At the PET-OMat-S (machine-learned potential) level, Co2Cu (space group No. 139) (remark: without LO-TO splitting) shows an ω_max(Γ) of 263 cm^-1. At the rev-vdW-DF2 level, a neutral H(i) center in ordered Si2.5Ge1.5C (space group No. 160) (relative to the pure elements, supercell of 30 atoms) (remark: doubtful: it includes the strain energy of another functional's geometry) shows a formation energy of 0.12 eV. According to PBEsol, In2Ga4ScAlO12 (space group No. 1) has a CBM effective mass of 0.28 m0. According to PBE, InSn3 (space group No. 139) has an in-plane ρ_0 × λ (⊥ c) of 8.099 10⁻¹⁶ Ω m², a bulk resistivity × MFP, c direction of 7.353 10⁻¹⁶ Ω m² and a mixing energy relative to In and Sn in the I4/mmm structure of 0.662 meV per atom. At the PET-OMat-S (machine-learned potential) level, a neutral Va(Ge) center (site 1 of 6) in Ge6Si (space group No. 12) (42-atom cell, Si-rich growth conditions) shows a formation energy of 2.66 eV. According to LDA, a neutral F(i) center in rutile germanium(IV) oxide (periodic cell with 24 atoms) has a calculated largest E_g near the Fermi energy of 1.000 eV and a calculated energy gap between occupied and unoccupied states of 1.000 eV. When undoped GeO2 (rutile, P42/mnm) is measured, the optical gap is 5.35 eV (direct-allowed transition). At the LDA level, the (010) surface of Ga3Al2P5 (space group Cm) (7.7 Å film) shows a calculated band-gap energy of 1.15 eV. At the SCAN level, the (10-10) surface of wurtzite AlN (space group P63mc) (10.8 Å film) (remark: doubtful: it includes the strain energy of another functional's geometry) shows a γ_surf of 2.41 J/m². According to MACE-MPA-0 (machine-learned potential), NbPt2 (space group No. 71) has a mean atomic volume of 16.3 A^3/atom. In experiments on it, the volume is 15.60 Å³/atom (diffraction). According to PBEsol, Fe2CoMn (space group No. 123) has an electronic DOS g(E_F) of 1.059 states/eV per atom, a ⟨v_F⟩ of 2.074 10⁵ m/s, a near-E_F spin polarization of 10.14 % and a maximum local spin moment of 2.309 μ_B. At the PW91 level, a rhombohedral lanthanum oxide fluoride(0001) slab (film thickness 6.7 Å) shows an electron affinity of 1.53 eV. According to r2SCAN, a neutral Ta vacancy (site 2 of 2) in Hf2Ta3C5 (space group C2/m) (30-atom cell) has a mean radial displacement of the defect's first coordination shell (positive outward) of 0.051 Å and a maximum host-atom displacement of 0.073 Å. According to PBE+D3(BJ), a sheet of Bi2Te3 (space group R-3m) (1 layer) has an electron affinity of 4.32 eV. Experiment gives Bi2Te3 (R-3m) an electron affinity of 5.2 eV. According to PBEsol, a film, in (001) orientation, of titanium(IV) oxide (with a thickness of about 14 Å) has a calculated band-gap energy of 2.66 eV. According to r²SCAN+rVV10, a sheet of Ga2SeS (space group P63mc) (2 layers) has a calculated E_g^dir of 2.306 eV. At the optB86b-vdW level, an In(Mg) center (site 2 of 3) in MgSnO2 (space group No. 6) (1 in every 6 substituted) shows a total spin moment per cell of 0.935 μ_B and a maximum local spin moment of 0.198 μ_B.